First-principles data

## MoRu3 [P63/mmc, #194]
r²SCAN results
lowest zone-centre optic mode frequency (negative when imaginary): 118.7 1/cm

## BeCd4S5 [I-4, #82]
MACE-MPA-0 (machine-learned potential) results
remark: without LO-TO splitting
ω_max(Γ): 443 1/cm

## PbWS4 [P1, #1]
rVV10 results
N(E) within ~0.4 eV of EF: 0.491 states/eV per atom
ω_max(Γ) of the simulation cell: 363.0 1/cm

## Bi2O2Se [I4/mmm, #139], under biaxial strain of +3% in the (100) plane, other dimensions fixed
GGA-PBEsol results
lowest zone-centre optic mode frequency (negative when imaginary): -41.66 1/cm

## LaPt4Zn [Cmmm, #65]
MACE-MPA-0 (machine-learned potential) results
GH: 49.89 GPa
Young's modulus (Voigt–Reuss–Hill average): 134.8 GPa
Poisson's ratio from the Hill-averaged bulk and shear moduli: 0.351
polycrystalline longitudinal sound velocity: 3.857 km s⁻¹
transverse wave speed cT in a polycrystalline solid: 1.849 km s⁻¹
Debye characteristic temperature from elastic data: 233.3 K

## MnRu2Bi [Fm-3m, #225]
GGA-PBEsol results
lowest zone-centre optic mode frequency (negative when imaginary): 162.0 1/cm

## TaGe2 [Fddd, #70]
GAM results
remark: doubtful: it relaxed to a cell whose proportions differ from the given one's by over 8%
atomic volume: 16 Å3/atom
experimental value: TaGe2 (P6222): volume = 15.79 Å³/atom (diffraction)

## Pt2AuCu [P4mm, #99]
EAM (force field) results
K0: 198 GPa